Q: What does r2SCAN give for Ca6Sn2O in Fm-3m?
A: The calculated largest gap near E_F is 0.445 eV and the calculated occupied-unoccupied gap is 0.445 eV.

Q: What does r2SCAN give for Cl substituting for N in Mn7PdN2 in P4/mmm (1 in 8) (remark: doubtful)?
A: The M_tot per cell is 102.7 Bohr magnetons.

Task: estimate the MS-B86bl result for a sheet of NbPo2H in R3m (1 layer).
Answer: calculated bandgap 1.0 eV

Q: What does r2SCAN give for the (101) face of U2N2Te in I4/mmm (7.3 Å film)?
A: The workfunction is 2.4 eV.

Task: estimate the r2SCAN result for PbZr2Ba3O9 in P-3m1.
Answer: lattice constant a 5.980 Å and unit-cell edge length c 7.326 Å

Task: estimate the SevenNet-0 (machine-learned potential) result for ilmenite-type sodium manganese trichloride.
Answer: atomic volume 24 Å3/atom
In the lab, it shows a volume of 23.36 Å³/atom (diffraction).

Q: What does rVV10 give for ordered HfS1.75Se0.25 in Cm?
A: The harmonic mean of the directional hole effective masses is 0.693 m_0.

Q: What does PBEsol give for Nb2W4Mo3 in P-3m1?
A: The density of states within about 0.4 eV of the Fermi energy is 0.481 states/eV per atom.

Task: estimate the LDA result for a neutral tellurium vacancy (site 4 of 6) in BiSc2SbTe6 in Cm (30-atom cell, from the pure elements) (remark: doubtful: it includes the strain energy of another functional's geometry).
Answer: ΔE_f 2.6 eV

Q: What does PBEsol give for AlPd4Ag2 in P1?
A: The ΔE_f is -0.3 eV per atom.

Task: estimate the N12 result for the (100) face of BiZrY in P4/nmm (8.6 Å film).
Answer: workfunction 3.3 eV

Q: What does r2SCAN give for bismuth at the tin position in SnPb3O6 in R-3 (1 in 4)?
A: The calculated largest gap near E_F is 0.691 eV and the calculated occupied-unoccupied gap is 0.000 eV.

Task: estimate the HISS result for sulfur at the oxygen position (2-fold site) in Ga2CaAs2O7 in R32 (4.76% S).
Answer: calculated largest gap near E_F 5.246 eV and calculated occupied-unoccupied gap 5.246 eV

Q: What does WC give for the (010) face of Al2BAs3 in Imm2 (5.7 Å film)?
A: The valence band maximum below the vacuum level is 4.5 eV.

Q: What does r2SCAN+rVV10 give for the (11-20) face of NbHf3N4 in R-3m (6.3 Å film)?
A: The density of states within about 0.2 eV of the Fermi energy is 0.463 states/eV per atom.

Task: estimate the PBEsol result for a neutral gallium antisite on the iron site (site 1 of 2) in Ga5Co8Fe3 in R-3m (48-atom cell, from the pure elements).
Answer: ΔE_f -0.2 eV